First-principles data

CdI2-type silicon disulfide, -1% strain applied along the [11-20] axis; PET-OMat-S+D3(BJ) (machine-learned potential) (remark: without LO-TO splitting); highest phonon wavenumber at q = 0 (without LO–TO splitting): 578 cm-1 [measured: unstrained SiS2 (bulk chain structure of edge-sharing tetrahedra, Ibam): highest zone-centre phonon = 630 cm⁻¹ (Raman)]
LiAu2Si (space group Fm-3m); r²SCAN; heat of formation: -0.2 eV/atom
AlLuS6Y2 (space group R3); r²SCAN; static relative permittivity: 16
HfZr2SiO8 (space group I-42m), at 10 GPa; r²SCAN; lowest ω_opt(Γ) (< 0 if imaginary): 138.3 cm-1; orientationally averaged electronic relative permittivity εr,∞: 4.515; n∞ (orientational average): 2.125; ne − no: -0.069
SnSrTe4Tl2 (space group I-42m); HSE (remark: without LO-TO splitting); highest phonon wavenumber at q = 0 (without LO–TO splitting): 180 cm-1
YCu2Al (space group R-3m); MS-B86bl; theoretical energy band gap: 0.0 eV
Cd4STe3 (space group I-42m); HSEsol+SOC; average volume per atom: 31 Å³ per atom
ClCsKO2 (space group Cm); HSE; lowest ω_opt(Γ) (< 0 if imaginary): 54.67 cm-1